## GaAlP2 in P-4m2
optB88-vdW results
volume: 21.2 Å³ per atom

## SnPtSe4 in C2/m
PBE+D3(BJ) results
volume: 22.9 Å³ per atom

## hexagonal LiO in P63/mmc, +1% uniaxial strain along [11-20]
DFT (LDA) results
mean electronic relative permittivity: 3.202
long-wavelength refractive index (mean over directions): 1.789

## Ga3AsSb2 in P3m1, +3.6% uniaxial strain along [1-100]
DFT-PBEsol results
lattice constant a: 4.327 Å
lattice constant c: 10.27 Å
density: 5.388 g/cm³
mean distance to the nearest neighbour: 2.556 Å
shortest distance from Sb to its first shell of neighbours: 2.624 Å
longest distance from Sb to its first shell of neighbours: 2.654 Å

## Lu2NbVO8 in I-4
DFT-PBEsol results
remark: doubtful
energy of formation: -3.10 eV per atom

## Pb3ZrTi2O9 in Cm, +0.5% biaxial strain in the (001) plane
DFT-PBEsol results
hole mass (harmonic mean over directions): 0.537 m_e
energy relative to the unstrained cell: 0.300 meV/atom
mean in-plane stress, positive in tension: 1.051 GPa

## Ga5AlSb6 in C222, -3% biaxial strain in the (001) plane
DFT-PBE results
longest distance from Al to its first shell of neighbours: 2.667 Å
strain normal to the (001) plane: 2.492 %

## BaSrHfSnO6 in Pmmm
r2SCAN+rVV10 results
remark: doubtful
hole mass (harmonic mean over directions): 1.190 m_e

## Li4Ag2ZnGe in R3m
DFT-PBEsol results
lattice constant a: 4.374 Å
lattice constant c: 21.41 Å
density: 5.358 g/cm³
mean distance to the nearest neighbour: 2.643 Å
shortest distance from Ge to its first shell of neighbours: 2.657 Å
longest distance from Ge to its first shell of neighbours: 2.683 Å

## Pd4Bi3Sb in P-6m2
DFT-r2SCAN results
density of states within about 0.2 eV of the Fermi level: 0.461 states/eV per atom

## gray selenium (Se), +3% uniaxial strain along [11-20], other dimensions held
PBE+D3(BJ) results
remark: without LO-TO splitting
top optical phonon: 206 cm⁻¹
observed: unstrained Se (P3221): highest zone-centre phonon = 237 cm⁻¹ (Raman-active A1 mode)

## PtPd2NiSi4 in Pm
DFT-PBEsol results
volume: 14.0 Å³ per atom